Computed values

When Lu₂GaAlO₆ (C2/m) is calculated with HSE06@PBE, the theoretical Eg (direct) is 5.898 eV.
We ran MACE-MPA-0 (machine-learned potential) on zinc-blende beryllium sulfide (uniaxially strained by -0.75% along [001]) and found that its energy relative to the unstrained structure is 0.275 meV atom⁻¹ and its uniaxial normal stress (compression negative) is -0.816 GPa.
We ran SevenNet-l3i5 (machine-learned potential) on Cu₄GeSiO₈ (P3m1) and found that its mean atomic volume is 11 A^3/atom.
We ran AM05 on tetragonal lead titanate (under 4 GPa) (remark: doubtful) and found that its effective mass of electrons is 0.66 mₑ.
When ordered Ga₀.₆₂₅Al₀.₃₇₅Se (P3m1) is calculated with PBE+D3(BJ), the mean atomic volume is 24 A^3/atom.
When PdAuSn₈ (C222) is calculated with PET-MAD-S 1.6 (machine-learned potential), the mean atomic volume is 25 A^3/atom.
When ordered Sc₀.₅In₀.₅N (R-3m) is calculated with WC, the effective mass of electrons is 0.66 mₑ.
We ran PBEsol on Zr3MoC4 (C2/m) (+1.5% uniaxial strain along [001]) and found that its longest center-to-vertex distance in the C coordination polyhedron is 2.364 Å and its mean transverse strain ε_trans is -0.337 %.
We ran PBE on CuPt-ordered GaP₀.₅As₀.₅ (R3m) ((0001) plane strained biaxially by +1.5%) (remark: without LO-TO splitting) and found that its ω_max(Γ) is 334 cm-1.
When an atomically thin sheet of MoSTe is calculated with PBEsol+D3(BJ) (remark: doubtful), the ionization energy is 6.0 eV.
We ran PBE0 on BaCaZr₂O₆ (P4/mmm) and found that its theoretical Eg (direct) is 5.886 eV.
When alpha-lithium aluminate (R-3m) ((0001) plane strained biaxially by +1%) is calculated with PBEsol, the static dielectric constant is 12.
We ran PBEsol on InGaPAs (P-4m2) ((001) plane strained biaxially by +1.5%) and found that its unit cell dimension a is 4.130 Å, its unit-cell edge length c is 11.40 Å, its volumetric mass density is 4.960 g/cm3, its average nearest-neighbor distance is 2.481 Å, its minimum distance from Ga to its nearest neighbors is 2.419 Å and its longest center-to-vertex distance in the Ga coordination polyhedron is 2.476 Å.
When ordered Si₀.₅Ge₀.₅ (Pmma) ((100) biaxial strain, ε∥ = +2.4%, ε⊥ = 0) is calculated with Tersoff (force field) (remark: without LO-TO splitting), the ω_max(Γ) is 484 cm-1. In the lab, Si0.5Ge0.5 (diamond-type random alloy, Fd-3m) shows a highest zone-centre phonon of 490 cm⁻¹ (film, 300 K, Raman scattering).
When ScB₇N₈ (Cm) (uniaxially strained by +1% along [010]) is calculated with PBE+D3(BJ), the unit cell dimension a is 14.64 Å, the b-axis length is 2.595 Å, the unit-cell edge length c is 8.641 Å, the volumetric mass density is 2.550 g/cm3, the average nearest-neighbor distance is 1.480 Å and the minimum distance from B to its nearest neighbors is 1.390 Å.
When ordered WS₀.₂₅Se₁.₇₅ (P3m1) (uniaxially strained by -2% along [11-20]) is calculated with GFN1-xTB (tight binding), the theoretical Eg (direct) is 1.517 eV.